Computed values

formula; symmetry; system; method; remark; result; observed
MgLaCoAl2; P4/mmm; -; DFT (PBEsol); -; "elastic constant C33 188.8 GPa; elastic constant C44 38.30 GPa; Poisson's ratio (Hill average) 0.212; longitudinal speed of sound in a polycrystal 5.756 km/s; transverse speed of sound in a polycrystal 3.482 km/s; elastic Debye temperature 424.9 K"; -
La6Ga2NO; Fm-3m; -; PET-OMAD-S (machine-learned potential); -; lowest optical phonon at the zone centre (negative if imaginary) -36.53 cm⁻¹; -
Ge5SSe3Te; R3m; -; DFT (PBEsol); -; formation energy -0.21 eV per atom; -
Ag2ZnGeTe2Se2; P1; -; DFT (PBEsol); -; formation energy -0.20 eV per atom; -
HfCuAl; P4/nmm; on the lattice of HfCuSn; hybrid DFT (HSE06); -; calculated band gap 0.00 eV; -
Sr5Ga; P4/mmm; -; DFT (r2SCAN); -; "density of states within about 0.2 eV of the Fermi level 1.022 states/eV per atom; Drude plasma energy (mean over directions) 2.446 eV; Drude plasma energy (in the basal plane) 2.493 eV; Drude plasma energy (along c) 2.347 eV; resistivity times mean free path, ρλ (mean over directions) 33.95 10⁻¹⁶ Ω m²; resistivity times mean free path, ρλ (in the basal plane) 34.40 10⁻¹⁶ Ω m²"; -
SiP; R3m; -; HSE06+D3(BJ); -; calculated smallest direct gap 2.699 eV; SiP (Cmc21): band gap 1.71 eV
Sr2As; I4/mmm; -; GAM; -; highest zone-centre vibration of the computed cell 164.1 cm⁻¹; -
AgCd2GaTe4; I-42m; +1% biaxial strain in the (001) plane; DFT (r2SCAN); -; volume 33.2 Å³ per atom; -
MnZnSn; P4/nmm; -; DFT-LDA; not the ground state; magnetic moment 0.82 μB per atom; -
In2AlNP2; I-4m2; -; r2SCAN+SOC; -; formation energy -0.30 eV per atom; -
Mg2HfO4; C2/m; -; hybrid DFT (HSE06); -; formation energy -3.17 eV per atom; -
Mg2ZnP2; P3m1; -; SCAN; -; volume 18.2 Å³ per atom; -
Sr4Ag3AuBi4; Cm; -; DFT (r2SCAN); -; "mean distance from Au to its 3 nearest neighbours 2.838 Å; mean distance from Ag to its 3 nearest neighbours 2.828 Å"; -
CdHgZn2Te4; P3m1; -; DFT-LDA; -; formation energy -0.31 eV per atom; -
MnSi2; P6422; -; hybrid DFT (HSE06); doubtful: the run may have ended in a false, metastable or unconverged electronic or spin state; magnetic moment 0.33 μB per atom; -